DFT results

Compound & Space group & Method & Remark & Result & measured \\
\hline
GaNiNd$_3$S$_7$ & P6$_3$, #173 & DFT-r2SCAN & - & high-frequency edge of the phonon DOS 391 1/cm; maximum longitudinal phonon frequency at the Gamma point 391 1/cm; average phonon wavenumber 193 1/cm; equivalent Debye temperature for the first phonon frequency moment 371 K; largest phonon band gap 33 1/cm; ZPE 35.9 meV/atom & - \\
Al$_8$ZrC$_7$ & R$\bar{3}$m, #166 & DFT-r2SCAN & may be too low, without LO-TO splitting & high-frequency edge of the phonon DOS 877 1/cm & - \\
FeNa$_2$F$_5$ & C2/c, #15 & r²SCAN+U & - & high-frequency edge of the phonon DOS 599 1/cm; maximum longitudinal phonon frequency at the Gamma point 599 1/cm; average phonon wavenumber 258 1/cm; equivalent Debye temperature for the first phonon frequency moment 495 K; largest phonon band gap 34 1/cm; ZPE 48.0 meV/atom & - \\
WK$_2$O$_3$S & C2/m, #12 & DFT-r2SCAN & - & high-frequency edge of the phonon DOS 943 1/cm; maximum longitudinal phonon frequency at the Gamma point 943 1/cm & - \\
Sr$_3$Li$_4$Ge$_2$N$_6$ & C2/m, #12 & DFT-r2SCAN & - & high-frequency edge of the phonon DOS 787 1/cm; maximum longitudinal phonon frequency at the Gamma point 787 1/cm; average phonon wavenumber 350 1/cm; equivalent Debye temperature for the first phonon frequency moment 672 K; largest phonon band gap 48 1/cm; ZPE 65.1 meV/atom & - \\
La3Ni2O6 & I4/mmm & r²SCAN+U & may be too low, without LO-TO splitting & high-frequency edge of the phonon DOS 601 1/cm & - \\
K4UO2(PO4)2 & P42/nmc & DFT-r2SCAN & - & high-frequency edge of the phonon DOS 1141 1/cm; maximum longitudinal phonon frequency at the Gamma point 1140 1/cm; average phonon wavenumber 373 1/cm; equivalent Debye temperature for the first phonon frequency moment 716 K; largest phonon band gap 137 1/cm; ZPE 69.5 meV/atom & - \\
Pt$_2$GeO$_6$ & C2/m, #12 & r²SCAN+rVV10 & - & high-frequency edge of the phonon DOS 674 1/cm; maximum longitudinal phonon frequency at the Gamma point 674 1/cm; average phonon wavenumber 428 1/cm; equivalent Debye temperature for the first phonon frequency moment 821 K; largest phonon band gap 38 1/cm; ZPE 79.6 meV/atom & - \\
Zr5AgSb3 & P63/mcm & DFT-r2SCAN & - & high-frequency edge of the phonon DOS 254 1/cm; average phonon wavenumber 144 1/cm; equivalent Debye temperature for the first phonon frequency moment 276 K; largest phonon band gap 0 1/cm; ZPE 26.7 meV/atom; c$_v$ at 298 K 0.231 J/g·K & - \\
Mg$_2$SiO$_4$ (dimagnesium silicate) & Cmc2$_1$, #36 & DFT-r2SCAN & - & high-frequency edge of the phonon DOS 931 1/cm; maximum longitudinal phonon frequency at the Gamma point 931 1/cm; average phonon wavenumber 460 1/cm; equivalent Debye temperature for the first phonon frequency moment 882 K; largest phonon band gap 0 1/cm; ZPE 85.5 meV/atom & Mg2SiO4 (forsterite, Pnma): Debye temperature = 768 K (calorimetric, low-temperature heat capacity) \\
Ca5(PO4)3F & P63/m & DFT-r2SCAN & - & high-frequency edge of the phonon DOS 1134 1/cm; average phonon wavenumber 438 1/cm; equivalent Debye temperature for the first phonon frequency moment 840 K; largest phonon band gap 342 1/cm; ZPE 81.5 meV/atom; c$_v$ at 298 K 0.727 J/g·K & Debye temperature = 550 K (calorimetric, low-temperature heat capacity) \\
RuCaSr$_2$O$_6$ & I4/m, #87 & DFT-r2SCAN & has imaginary modes; may be too low, without LO-TO splitting & high-frequency edge of the phonon DOS 752 1/cm & - \\
MnSbSe$_2$Br & Pnma, #62 & r²SCAN+rVV10 & - & high-frequency edge of the phonon DOS 231 1/cm; maximum longitudinal phonon frequency at the Gamma point 231 1/cm; average phonon wavenumber 122 1/cm; equivalent Debye temperature for the first phonon frequency moment 234 K; largest phonon band gap 0 1/cm; ZPE 22.7 meV/atom & - \\
Ba6PtRu2O12Cl2 & P-3m1 & DFT-r2SCAN & - & high-frequency edge of the phonon DOS 773 1/cm; average phonon wavenumber 269 1/cm; equivalent Debye temperature for the first phonon frequency moment 516 K; largest phonon band gap 29 1/cm; ZPE 50.1 meV/atom; c$_v$ at 298 K 0.324 J/g·K & - \\
CuAu-I-type platinum manganese & - & DFT-r2SCAN & - & high-frequency edge of the phonon DOS 267 1/cm; average phonon wavenumber 157 1/cm; equivalent Debye temperature for the first phonon frequency moment 301 K; largest phonon band gap 0 1/cm; ZPE 29.2 meV/atom; c$_v$ at 298 K 0.189 J/g·K & - \\
ordered Mg$_{0.5}$Zn$_{0.5}$V$_2$O$_5$ & Amm2, #38 & r²SCAN+U & - & high-frequency edge of the phonon DOS 1073 1/cm; maximum longitudinal phonon frequency at the Gamma point 1070 1/cm; average phonon wavenumber 399 1/cm; equivalent Debye temperature for the first phonon frequency moment 766 K; largest phonon band gap 196 1/cm; ZPE 74.2 meV/atom & - \\